Calculated properties

Experimentally, La2Sn2O7 (Fd-3m) has a formation enthalpy of -3091 kJ/mol, or -2.912 eV/atom (drop solution calorimetry with the oxides' enthalpies). Within DFT (r2SCAN), La2Sn2O7 pyrochlore is found to have a formation enthalpy of -2.8 eV per atom.